formula & space group & system & method & remark & computed band gap [eV] & measured \\
\hline
Li$_2$TlCl$_3$ & - & (010)-oriented slab, about 8 Å thick, orientation given in the ordered crystal's axes, with rubidium in place of the outermost thallium & GW (G0W0@r²SCAN) & doubtful & 7.25 & - \\
Sc$_4$PdNi$_2$Zn(10$\bar{1}$0) & R$\bar{3}$m & slab thickness = 3.9 Å & DFT-r2SCAN & - & 0.00 & - \\
Nb$_3$VRh$_4$In$_2$ & Amm2 & - & DFT-HSE06 & - & 0.00 & - \\
Sc$_5$Co$_4$Pd(110) & P4/mmm & slab thickness = 8.7 Å & DFT-HSE06 & - & 0.00 & - \\
NiSeO$_3$ (nickel(II) selenite) & Pnma & (100)-oriented surface, slab thickness = 8.8 Å & DFT-r2SCAN & not the ground state & 1.69 & - \\
SrAu$_3$Sn$_2$ & C2/m & - & DFT-r2SCAN & - & 0.00 & - \\
SrPtAs(110) & I4$_1$md & slab thickness = 13.6 Å & DFT-HSE06 & - & 0.00 & bulk SrPtAs (P63/mmc): band gap 0 eV (a metal, no gap) \\
Ga$_6$Sn(100) & P4/nbm & slab thickness = 8.6 Å & DFT-HSE06 & - & 0.00 & - \\
PtAl3 & Pnma & (100) surface, 10.2 Å film & v2-sregTM & - & 0.00 & - \\
FrK$_2$H$_3$(11$\bar{2}$0) & P$\bar{3}$m1 & slab thickness = 6.2 Å & DFT-HSE06 & - & 2.82 & - \\
Au$_4$Cu(101) & I4/mmm & slab thickness = 8.5 Å & DFT (LDA) & - & 0.00 & - \\
Ba$_4$Cd$_4$P$_4$BrCl$_3$ & R3m & - & HSE06+D3(BJ) & - & 2.03 & - \\